formula, symmetry, system, theory, remark, result, measured
Al3Au2PtZr2Hf, Amm2, ε_biax = -3% in the (001) plane, SevenNet-0 (machine-learned potential), -, cell volume per atom 18 Å3/atom, -
Ti5V2, R-3m, -, PET-OMat-S (machine-learned potential), without LO-TO splitting, maximum zone-center phonon frequency (no LO-TO splitting) 253 1/cm, -
InMo3C2, P63/mmc, -, DFT (PBEsol), -, density of states within about 0.4 eV of the Fermi energy 0.670 states/eV per atom; G_Hill 96.14 GPa; Hill-averaged Young's modulus 251.7 GPa; c11 359.9 GPa; c12 152.0 GPa; c13 150.9 GPa, -
AgNa2CsO2, I4/mmm, -, DFT (LDA), -, G_Hill 15.47 GPa; Hill-averaged Young's modulus 42.09 GPa; c11 80.56 GPa; c12 33.09 GPa; c13 32.59 GPa, -
NaHg, R-3m, -, DFT (r2SCAN), -, D_calc 7.042 g/cm^3; average distance from each atom to its closest neighbor 3.177 Å; lattice parameter a 3.536 Å; c 14.61 Å; minimum nearest-neighbour distance for Hg 3.177 Å, -
BiInKH, P3m1, -, hybrid DFT (HSE06), -, theoretical E_g^dir 0.584 eV, -
L10 FeNi, -, uniaxially strained by +2.25% along [110], DFT (PBEsol), -, lowest zone-centre optic mode frequency (negative when imaginary) 204.8 1/cm, -
PbSnPd6In4, C2/m, ε_biax = +0.5% in the (100) plane, hybrid DFT (HSE06), -, density of states within about 0.4 eV of the Fermi energy 0.246 states/eV per atom, -
AlAgS2, Pna21, -, hybrid DFT (HSE06), -, theoretical E_g^dir 3.314 eV, "AlAgS2 (I-42d): band gap = 3.13 eV (single crystal, room-temperature gap)"
Cd2Si2PAs3, C2, "P1 ordered phase, 67% dissimilar pairs", DFT (r2SCAN), -, energy relative to the ordered C2 structure -0.001 meV/atom, -
GeO2, C2/m, -, rigid-ion Morse (force field), -, cell volume per atom 24 Å3/atom, GeO2 (P42/mnm): volume = 9.26 Å³/atom (diffraction)
Bi5SiS4, I4/m, -, PET-OMAD-S (machine-learned potential), -, formation energy -0.1 eV per atom, -
Zr2Hf2S5Te3, Pm, uniaxially strained by -3.6% along [001], r2SCAN+D3(BJ), -, density of states within about 0.4 eV of the Fermi energy 0.138 states/eV per atom; strain energy per atom 11.39 meV/atom; uniaxial tensile stress (negative in compression) -3.863 GPa, -
SrY3Mg4, P4/mmm, -, DFT (r2SCAN), -, formation energy -0.1 eV per atom, -
Co4Pt5In, P4/mmm, -, PET-OMat-S (machine-learned potential), -, bulk modulus B 179 GPa, -
InSeO3F, P-1, -, AM05, -, m_h* (harmonic average over directions) 2.632 m_e, -